Computed values

HfTiCN (#123) by MACE-MPA-0 (machine-learned potential) => ΔH_f -1.42 eV/atom
HfSiW2O10 (#25) by PBE (remark: doubtful: it includes the strain energy of another functional's geometry) => ΔH_f -2.36 eV/atom
GeBiSbS4, two-dimensional structure by r2SCAN => ΔH_f -0.24 eV/atom
Fe2NaS4 (#10) by PBE => ΔH_f -0.53 eV/atom
TiHfO4 (#115) by PBE (remark: doubtful: it includes the strain energy of another functional's geometry) => ΔH_f -3.08 eV/atom; vs measured: TiHfO4 (orthorhombic alpha-PbO2 type, disordered, Pbcn): formation enthalpy = -3.513 eV/atom (powder, 298 K, oxide-melt solution calorimetry with tabulated oxide enthalpies)
Sn3Na (#221) by MACE-MPA-0 (machine-learned potential) => ΔH_f -0.11 eV/atom
LiCNi3 (#221) by r²SCAN+rVV10 (remark: doubtful: it includes the strain energy of another functional's geometry) => ΔH_f -0.04 eV/atom
PtRuNb2 (#123) by PBEsol => ΔH_f -0.40 eV/atom
Cu2ClF (P4/mmm) by r2SCAN => ΔH_f -0.69 eV/atom
Ni3Co2Fe3 (#115) by PBE (remark: doubtful: it includes the strain energy of another functional's geometry) => ΔH_f -0.02 eV/atom
VZr4N5 (#166) by PET-OMat-S (machine-learned potential) => ΔH_f -1.63 eV/atom
PdCo2Fe (#187) by LAK (remark: doubtful: it includes the strain energy of another functional's geometry) => ΔH_f 0.12 eV/atom